First-principles data

| crystal | space group | measured | functional | result |
|---|---|---|---|---|
| cubic Bi₂MnS₄ | Fd3̄m | - | r2SCAN+rVV10 | max. atomic-sphere spin moment m_s 4.18 Bohr magnetons |
| orthorhombic Mn₂FeAl | Imm2 | - | DFT-r2SCAN | max. atomic-sphere spin moment m_s 3.22 Bohr magnetons |
| orthorhombic YPu₂F₁₁ | Ibam | - | r2SCAN+U | max. atomic-sphere spin moment m_s 3.50 Bohr magnetons; energy by which the best altermagnetic configuration is favored over the best non-altermagnetic one -1.9 meV per magnetic atom |
| monoclinic Al₂TiI₂Br₆ | C2/m | - | r2SCAN+U+rVV10 | max. atomic-sphere spin moment m_s 1.63 Bohr magnetons |
| Tl3NpPu2Te6 | C2/m | - | r2SCAN+rVV10 | max. atomic-sphere spin moment m_s 4.99 Bohr magnetons |
| LaCrO3 | Pm-3m | LaCrO3 (Pnma): ordered moment = 2.8 μB (powder, for Cr, neutron diffraction) | r2SCAN+U | max. atomic-sphere spin moment m_s 2.31 Bohr magnetons |
| CaMn4Sb12 | Im-3 | - | DFT-r2SCAN | max. atomic-sphere spin moment m_s 3.61 Bohr magnetons; energy by which the best altermagnetic configuration is favored over the best non-altermagnetic one -36 meV per magnetic atom |
| CsFeCr2O8 | P-3 | - | r2SCAN+U | max. atomic-sphere spin moment m_s 4.00 Bohr magnetons |
| tetragonal FeOF | I4₁/a | FeOF (tetragonal, P42/mnm): ordered moment = 4.8 μB (for Fe, neutron diffraction) | r2SCAN+U | max. atomic-sphere spin moment m_s 3.84 Bohr magnetons; avg. spin splitting (VBM − 1 eV to VBM) 0.065 eV; average spin splitting in the lowest 1 eV of unoccupied states 0.014 eV; energy by which the best altermagnetic configuration is favored over the best non-altermagnetic one 32 meV per magnetic atom |
| orthorhombic MnB₂ | Pmmn | MnB2 (P6/mmm): ordered moment = 2.6 μB (for Mn, 77 K) | DFT-r2SCAN | max. atomic-sphere spin moment m_s 1.11 Bohr magnetons |
| orthorhombic Cd₃MnTe₄ | Pmm2 | - | r2SCAN+rVV10 | max. atomic-sphere spin moment m_s 4.36 Bohr magnetons |
| orthorhombic V₁₂CoAl₃ | Pmmm | - | DFT-r2SCAN | max. atomic-sphere spin moment m_s 0.33 Bohr magnetons |